Simulation summary

compound  symmetry  case  observed  functional  remark  calculated bandgap energy [eV]
IrAgNi2Al4  R-3m  -  -  HSE06  -  0.00
AmO2  I41/amd  -  -  HSE06  doubtful  0.45
LaYFe2CSi2  Cm  -1.2% uniaxial strain along [010]  -  HSE03  -  0.00
YGaB2O6  R-3  -  -  HSE06  -  6.97
nitronium nitrate (N2O5)  -  at a pressure of 1 GPa  -  DD-RSH-CAM  -  6.00
B4N2PSb  Cm  (100)-plane biaxial strain: -3%  -  r²SCAN+rVV10  -  0.00
3R-MoSe2  R3m  +1% uniaxial strain along [0001]  MoSe2 (3-layer polytype, R3m): optical gap = 1.4 eV (nanostructure, 2 layers, 4 K, photoluminescence)  HSE12  -  1.72
AgBC4N4  P-43m  at a pressure of 6 GPa  -  GLLB-SC  -  6.90
IrRhNi2Al4  R-3m  -  -  HISS+SOC  -  0.00
MnBeSe2  I-42d  same cell size and shape as MgBeSe2  -  HSE06  -  2.23
SnSb2Te4  R-3m  under uniaxial strain of -0.75% in the [1-100] direction  -  evGW0@r²SCAN  -  0.41
Cu2CdSiO2Te2  C2  -  -  LAK  -  0.86